[HSE06] CsO2Cl (Cmcm): calculated direct band gap = 4.502 eV
[r2SCAN] Ca2PtAu (P4/mmm) (remark: doubtful): density of electronic states g(E) within roughly 0.2 eV on either side of the Fermi level = 0.405 states/eV per atom
[HSE06] chalcopyrite MgSiAs2 (I-42d), +1.5% biaxial strain in the (001) plane: calculated E_g = 1.68 eV; vs experiment: unstrained MgSiAs2 (I-42d): band gap = 1.83 eV
[HSE06+BSE] orthorhombic ClH, at 1 GPa: binding energy of the first direct exciton = 1.978 eV, lowest dipole-allowed exciton energy = 6.282 eV, n(589 nm) with excitonic effects = 1.736
[PET-OMAD-S (machine-learned potential)] CuCdGaS3 (Cm), +1.5% biaxial strain in the (001) plane: total energy per atom referenced to zero strain = 2.491 meV per atom, avg. in-plane stress (+ = tension) = 1.311 GPa
[LDA] Br₄CaSr (Cmmm): calculated E_g = 4.23 eV
[MACE-MPA-0 (machine-learned potential)] CuPt₂Zn (Pmmm): Hill-averaged shear modulus G_H = 63.03 GPa, Hill-averaged Young's modulus = 168.6 GPa, Poisson's ratio (Hill) = 0.337, longitudinal wave velocity of the polycrystalline aggregate = 4.119 km s⁻¹, shear sound speed (polycrystalline) = 2.042 km s⁻¹, Θ_D (elastic) = 281.4 K
[HISS] GeSi₃ (P2/m): calculated direct band gap = 1.199 eV